DFT results

We ran PET-OMAD, anharmonic (SCPH) (on a structure that the potential relaxed and DFT didn't) on Ba2NF (space group R-3m) (temperature: 300) and found that its lowest static frequency in the superlattice at 300 K by SCPH in a learned potential is 22 cm⁻¹, its static frequency of the softest mode that doubles the cell at 300 K by SCPH in a learned potential is 22 cm⁻¹, its anharmonicity σ at 300 K by SCPH in a learned potential is 0.41, its vibrational free energy at 300 K by SCPH in a learned potential is -41.9 meV per atom and its temperature from which it is stable by SCPH in a learned potential is 0.0 K. When K2SrP6 (space group P6/mmm) is calculated with HSE06, the calculated least direct gap is 1.64 eV. We ran r2SCAN+rVV10 on tin sulfide (SnS2) (space group P-3c1, no. 165) and found that its net magnetic moment is 0.00 μB/atom. We ran r²SCAN on indium selenide (In2Se3) (space group C2/m, no. 12) and found that its calculated band gap is 1.03 eV. In the lab, In2Se3 (phase not stated) shows a band gap of 1.3 eV. We ran r²SCAN on ScZr3Ni2 intermetallic (space group Pmc2_1, no. 26) and found that its volume is 18.8 Å³/atom. We ran r2SCAN+rVV10 on AlSBr (space group Pnma, no. 62) and found that its net magnetic moment is 0.00 μB/atom. We ran r2SCAN+rVV10 on Y2C2HCl (space group Cm, no. 8) and found that its density is 4.08 g/cm³, its energy above competing phases is 75 meV/atom, its cohesive energy is 5.64 eV/atom and its states at Fermi level is 0.30 per eV per atom. We ran r2SCAN+rVV10 on Zr2PTe2 (space group R-3m) and found that its share of sunlight that a flat surface absorbs is 57 %, its plasmonic quality −ε1/ε2 at 1064 nm is 0.00, its reflectance at 1064 nm is 47 %, its transmittance of daylight through a film 10 nm thick is 30 %, its contrast of the reflectance between polarisations at 1064 nm is 14 points and its ratio of the second-greatest to the greatest of the three principal plasma energies is 1. When wurtzite MnO (space group P63mc) is calculated with derived from harmonic phonons (r2SCAN+U, with PBE+U's Born charges), the harmonic heat capacity per volume at 298 K by r2SCAN+U is 2.56 MJ/(m³·K). When LiW2N4H3 (space group R3m, no. 160) is calculated with r²SCAN, the electronic permittivity by r2SCAN is 8.63. When calcium antimonide (CaSb2) (space group P2_1/m, no. 11) is calculated with r²SCAN, the calculated band gap is 0.00 eV. Experimentally, CaSb2 (P21/m) has a band gap of 0 eV (a metal, no gap). When calcium platinum arsenide (CaPtAs) (space group I4_1md, no. 109) is calculated with PBEsol, at 300 K with vibrations, the volume at 300 K with vibrations by PBEsol is 21.12 Å³ per atom.